Calculated properties

Cr₂Mn₆Cu₃Al₈Si₁₀ (space group I4/mmm, No. 139) by r2SCAN -> volume 12.0 A^3/atom
OF (space group C2, No. 5) by r²SCAN+rVV10 -> volume 13.6 A^3/atom
Ga₄O₃(AsO₄)₂ (space group P1, No. 1) by r²SCAN+D4 -> volume 14.0 A^3/atom
Sc3S4 (space group C2/m) by r2SCAN -> volume 20.1 A^3/atom
K₃Au₂ (space group P4₂/mnm, No. 136) by r2SCAN -> volume 34.4 A^3/atom
Y3Cu3O8 (space group P21) by r2SCAN -> volume 13.4 A^3/atom
CaB₂O₄ (space group Pbcn, No. 60) by r²SCAN+rVV10 -> volume 10.8 A^3/atom; vs measured: volume = 10.98 Å³/atom (diffraction)
CuCdBS₃ (space group Cc, No. 9) by r²SCAN+rVV10 -> volume 18.4 A^3/atom